With DFT (PBEsol), we obtain for Zn4Cd3SSe6 [Cm, No. 8] (-0.75% uniaxial strain parallel to [010]) an electron effective mass m* of 0.08 mₑ.
Calculations on Pb3SnZn2Rh8Fe2 [I4/mmm, No. 139] (ε = +1.6% along [001], all other strain components zero) with hybrid DFT (HSE06) (remark: doubtful: the run may have ended in a false, metastable or unconverged electronic or spin state) yield a density of states within about 0.4 eV of the Fermi energy of 0.307 states/eV per atom, a spin polarisation of the electronic states near the Fermi level of -31.53 % and a largest atomic spin magnetic moment of 3.652 μ_B.
With DFT (r2SCAN), we obtain for CaFePdGe2 [I-4m2] (remark: not the ground state) an incompressibility of 92 GPa.
Calculations on CrCdTlF6 [P312, No. 149] with sX-LDA yield a computed band gap Eg of 4.85 eV.
With DFT (PBEsol), we obtain for TiMn2CoO6 [R3, No. 146] a lowest optical phonon frequency at Γ (imaginary shown as negative) of 161.0 1/cm.
With PET-MAD-S 1.6 (machine-learned potential), we obtain for Cu2CdGeS4 (copper cadmium germanium sulfide) [P1, No. 1] a volume of 19.8 Å3/atom. Experiment gives Cu2CdGeS4 (Pmn21) a volume of 19.85 Å³/atom (diffraction).
With rev-vdW-DF2, we obtain for PdS6Br2 [P-1] (+1% uniaxial strain along [001]) an orientationally averaged effective hole mass (harmonic average) of 1.253 mₑ, a strain energy Es of 0.093 meV per atom and a uniaxial normal stress (compression negative) of 0.166 GPa.
Calculations on Ga6InP3As4 [R3m, No. 160] (+2% isotropic strain within the (0001) plane) with PET-OMAD-S+D3(BJ) (machine-learned potential) yield a volume of 22.3 Å3/atom.
Calculations on alpha-PbO [P4/nmm] (+4.5% shear strain between [100] and [001]) with HISS yield a computed lowest direct bandgap of 3.709 eV and an orientationally averaged effective hole mass (harmonic average) of 2.525 mₑ. Experiment gives unstrained PbO (P4/nmm) a smallest direct gap of 2.84 eV (300 K, optical absorption).
Calculations on ZrTe2 (zirconium ditelluride) [P63mc, No. 186] (+2.4% uniaxial strain parallel to [11-20]) with r²SCAN+D3(BJ) yield a c of 13.65 angstrom, a density of 6.011 g/cm³, an avg. NN distance rNN of 2.897 angstrom and a mean transverse normal strain of -0.547 %. When unstrained ZrTe2 (P-3m1) is measured, the density is 6.38 g/cm³.
Calculations on CaCuO2 [Cmmm] (+0.5% uniaxial strain along [001]) with SevenNet-l3i5 (machine-learned potential) yield a volume of 12.1 Å3/atom.
Calculations on Al2Co [Fm-3m, No. 225] with DFT (PBEsol) yield a single-crystal elastic constant C44 of 49.67 GPa, a ν_VRH of 0.315, an aggregate compressional wave velocity VP of 6.788 km/s, a polycrystalline transverse sound velocity of 3.527 km/s and a ΘD (elastic) of 480.4 K.